Computed values

Q: What does DFT (PBE) give for a two-dimensional crystal of Hf2SSe4TeZr?
A: The energy of mixing from Hf2ZrS5Te and Hf2ZrSe5Te as such sheets is 1.594 meV/atom.

Task: estimate the DFT (PBEsol) result for the (11-20) surface of CoCu3 [R-3m] (5.0 Å film).
Answer: calculated band gap 0.00 eV

Q: What does DFT (PBEsol) give for Hf_Ti in α-titanium [P63/mmc] (6.25% Hf doping)?
A: The density of states within about 0.4 eV of the Fermi level is 1.203 states/eV per atom.

Q: What does DFT (PBE) give for Co_Si× in B20 cobalt monosilicide (32-atom supercell, Si-rich conditions)?
A: The formation energy is 3.21 eV.

Q: What does PET-MAD-S 1.6 (machine-learned potential) give for AsNbSi(100) surface [P4/nmm] (thickness t = 5.2 Å)?
A: The surface energy is 2.10 J/m².

Q: What does rev-vdW-DF2 give for m-hafnium(IV) oxide?
A: The calculated widest gap near the Fermi level is 4.050 eV and the calculated gap between filled and empty levels is 4.050 eV.
When it is measured, the band gap is 5.7 eV (monoclinic).

Q: What does DFT (PBE) give for L12 NiPt3 [Pm-3m] (remark: not the ground state)?
A: The magnetic moment is 0.25 μB per atom.

Task: estimate the DFT (PBE) result for AlAsInP(11-20) surface [P3m1] (thickness t = 6.2 Å).
Answer: electron affinity 4.34 eV

Task: estimate the DFT (LDA) result for L10 PdPt [P4/mmm] (remark: doubtful).
Answer: density of states within about 0.4 eV of the Fermi level 1.469 states/eV per atom and energy of mixing from Pt and Pd in the Fm-3m structure -33.56 meV/atom

Task: estimate the DFT (PBE) result for CsKTe3 [Cmc21].
Answer: hole mass (harmonic mean over directions) 0.977 m_e, shear modulus (Hill average) 6.04 GPa, Young's modulus (Hill average) 15.35 GPa, Poisson's ratio (Hill average) 0.270 and longitudinal speed of sound in a polycrystal 2.129 km/s

Q: What does DFT (LDA) give for a neutral Cd vacancy in CdAs2 [I4122] (24-atom cell, Cd-rich) (remark: doubtful: it includes the strain energy of another functional's geometry)?
A: The formation energy is 2.07 eV.

Q: What does DFT (LDA) give for a sheet of 3R-WS2 [R3m] (2 layers) (remark: doubtful)?
A: The ionization energy is 5.44 eV.
Experimentally, WS2 (R3m) has an ionisation energy of 5.74 eV (film, 1 layer).

Task: estimate the DFT (LDA) result for a two-dimensional crystal of ordered Sc2Se0.5Te2.5 [Cm] (2 ML).
Answer: calculated smallest direct gap 0.371 eV

Task: estimate the optB86b-vdW result for Cu2LaNi3 [P6/mmm].
Answer: calculated band gap 0.00 eV
In experiments on it, the band gap is 0 eV (Haucke compound, a metal, no gap).

Task: estimate the AM05 result for half-Heusler HfPtGe [F-43m].
Answer: hole mass (harmonic mean over directions) 0.326 m_e

Task: estimate the PBE+D3(BJ) result for V_Se× in PtSSe [C2/m] (36-atom supercell, referenced to the pure elements).
Answer: formation energy 1.99 eV